Task: estimate the r²SCAN-L result for CuAuCo2 (P4/mmm).
Answer: average DOS within approximately ±0.2 eV of the Fermi level 0.733 states/eV per atom, mean magnitude of the group velocity on the Fermi surface 3.256 10⁵ m/s, spin polarisation near the Fermi level -64.00 % and maximum local spin moment 1.846 μB

Task: estimate the DFT-PBEsol result for PbSrBr2Cl2 (P-4m2) (remark: doubtful).
Answer: hole conductivity effective mass (directional harmonic mean) 1.248 mₑ

Task: estimate the MS0 result for MoWSe6 (P4/n).
Answer: enthalpy of formation -0.08 eV/atom

Task: estimate the DFT-PBEsol result for Mo7Al (Cmmm).
Answer: average DOS within approximately ±0.2 eV of the Fermi level 0.749 states/eV per atom, Hill-averaged shear modulus GH 96.29 GPa, Hill-averaged Young's modulus 256.5 GPa, ν_VRH 0.332, vL (polycrystal) 6.325 km/s and vt (polycrystal) 3.174 km/s

Q: What does MACE-MPA-0 (machine-learned potential) give for Sb2O2Te (I4/mmm)?
A: The volume is 19.1 Å³ per atom.

Q: What does AM05 give for HgCd3Mg2Se6 (P3m1)?
A: The conduction-band effective mass is 0.07 mₑ.

Task: estimate the DFT-PBEsol result for Sc3Se (Cmcm).
Answer: enthalpy of formation -0.86 eV/atom

Task: estimate the HISS+SOC result for CuBe2 (Fd-3m).
Answer: average DOS within approximately ±0.2 eV of the Fermi level 0.131 states/eV per atom

Task: estimate the CAM-B3LYP result for α-sodium metaaluminate.
Answer: absorption edge at α = 10 μm⁻¹ 10.43 eV, reflectance R at λ = 589 nm 4.254 %, refractive index n (λ = 589 nm) 1.520, extinction coefficient κ (λ = 589 nm) 0.000, refractive index n (λ = 193 nm) 1.584 and extinction coefficient κ (λ = 193 nm) 0.000
Experimentally, NaAlO2 (Pna21) has a refractive index of 1.566 (at 589 nm).

Task: estimate the DFT-r2SCAN result for Ti3HfC4 (Cmmm) (lattice fixed to that of NbTi3C4).
Answer: average DOS within approximately ±0.2 eV of the Fermi level 0.127 states/eV per atom

Q: What does HSE12s give for fluorite-type platinum dialuminide (Fm-3m)?
A: The volume is 17.1 Å³ per atom.
As measured, it has a volume of 17.20 Å³/atom (diffraction).

Q: What does DFT-PBEsol give for Al2NiPtCo2 (P4mm)?
A: The enthalpy of formation is -0.42 eV/atom.

Q: What does r²SCAN+D3(BJ)-ATM give for BiSnTe3 (R-3)?
A: The volume is 36.1 Å³ per atom.

Task: estimate the DFT (LDA) result for Al2PbBr6 (R3).
Answer: elastic constant C13 5.61 GPa, elastic constant C33 24.29 GPa, elastic constant C44 4.54 GPa and ν_VRH 0.283

Task: estimate the HSE06+BSE result for fluorite-type barium dibromide.
Answer: exciton binding energy (lowest direct state) 0.635 eV and real part of the complex refractive index at 589 nm with excitonic effects 1.984
When BaBr2 (Pnma) is measured, the refractive index is 1.793 (at 589 nm).

Task: estimate the DFT-r2SCAN result for WAu3 (P63/mmc).
Answer: average DOS within approximately ±0.2 eV of the Fermi level 0.801 states/eV per atom